With LDA, we obtain for PbIn [R-3m] a density of states within about 0.2 eV of the Fermi level of 0.435 states/eV per atom and a mean Fermi velocity of 12.50 10⁵ m/s. Calculations on wurtzite InAs [P63mc] with r2SCAN (remark: without LO-TO splitting) yield a highest zone-center phonon frequency of 212 cm⁻¹. Measurements on InAs (P63mc) find a highest zone-centre phonon of 217.2 cm⁻¹ (nanostructure, 78 K, Raman scattering). Calculations on wurtzite ZnSe [P63mc] (+1.5% biaxial strain in the (0001) plane) with HSE06@PBE yield a calculated smallest direct gap of 2.322 eV. As measured, unstrained ZnSe (wurtzite, P63mc) has a band gap of 2.8 eV (300 K, direct). With optB88-vdW, we obtain for trigonal Co9 Fe1 Mn1 Pt1 [P3m1] (remark: doubtful: it includes the strain energy of another functional's geometry) a formation energy of 0.04 eV per atom.